Calculated properties

[PBE] hafnium cobalt germanide (HfCo4Ge2) (#136): calculated band gap = 0.0 eV
[HSE06] BAsS3 (#198): calculated band gap = 3.4 eV
[HSE06] tetragonal BaNi2P4: calculated band gap = 0.0 eV
[HSE06] bismuth oxide (Bi2O3) (#129): calculated band gap = 1.6 eV; vs experimental value: Bi2O3 (α): band gap 2.85 eV (indirect)
[PBE] silver vanadium oxide (Ag3VO4) (#121): calculated band gap = 0.6 eV
[HSE06] rubidium magnesium chloride (Rb2MgCl4) (#139): calculated band gap = 6.4 eV
[HSE06] Ba3RuON4 (#140): calculated band gap = 1.8 eV
[HSE06] barium copper arsenide (BaCuAs) (#194): calculated band gap = 0.4 eV
[HSE06] ordered Mg0.4Hg0.2Zn0.4Se (#119): calculated band gap = 1.9 eV
[GW (G0W0@r2SCAN)] zinc-blende ZnS (#216), start: r²SCAN: calculated band gap = 3.8 eV; vs experimental value: band gap 3.54 eV (sphalerite, 298 K)
[r2SCAN+U] gallium vanadium oxide (Ga4VO8) (#12): calculated band gap = 1.5 eV
[r2SCAN+rVV10] Y2TeI2 (#166): calculated band gap = 0.0 eV
[HSE06] Ag2HgSI2 (#36): calculated band gap = 2.4 eV
[PBE] TmNiBe2 intermetallic (#166) (remark: 4f levels left out): calculated band gap = 0.0 eV
[r²SCAN] Li7Cu2Ga (Imma), no spin: calculated band gap = 0.0 eV
[PBE] barium holmium iron oxide (BaHoFe2O5) (#123) (remark: 4f levels left out): calculated band gap = 0.0 eV
[r2SCAN+rVV10] SrP2O4F4 (#125): calculated band gap = 6.5 eV
[r2SCAN+U] cesium iron fluoride (Cs3FeF5) (#123): calculated band gap = 3.3 eV
[r²SCAN] lead mercury fluoride (PbHgF4) (#123): calculated band gap = 2.3 eV
[HSE06] LiBO2 (#33): calculated band gap = 10.0 eV; vs experimental value: LiBO2 (P21/c): optical gap 7.56 eV (vacuum-UV transmission cutoff)
[HSE06] HoIBr2 (#12) (remark: 4f levels left out): calculated band gap = 4.2 eV
[r²SCAN] Cs2GdAlO4 (I-4): calculated band gap = 3.9 eV
[HSE06] TlAlSBr2 (P21): calculated band gap = 3.8 eV
[HSE06] NaVO2F2 (#109): calculated band gap = 3.2 eV
[HSE06] sodium gold oxide (NaAuO2) (#12): calculated band gap = 3.1 eV
[HSEsol] cesium copper arsenide (CsCu2As) (#227): calculated band gap = 1.9 eV
[r²SCAN] La5NiGa2 (Fmmm): calculated band gap = 0.0 eV
[DD-r2SCANH with spin-orbit coupling] potassium nickel bromide (K2NiBr6) (#128): calculated band gap = 1.0 eV
[r²SCAN] terbium tin sulfide (Tb2SnS5) (#55) (remark: 4f levels left out): calculated band gap = 0.5 eV
[r2SCAN+rVV10] RbSiI3 (R3m): calculated band gap = 0.3 eV
[an optimally tuned hybrid with spin-orbit coupling] cesium selenide (Cs2Se2) (#189): calculated band gap = 3.3 eV
[r2SCAN+U] bismuth manganese oxide (BiMn2O5) (#55): calculated band gap = 0.7 eV; vs experimental value: band gap 1.2 eV (approximate value)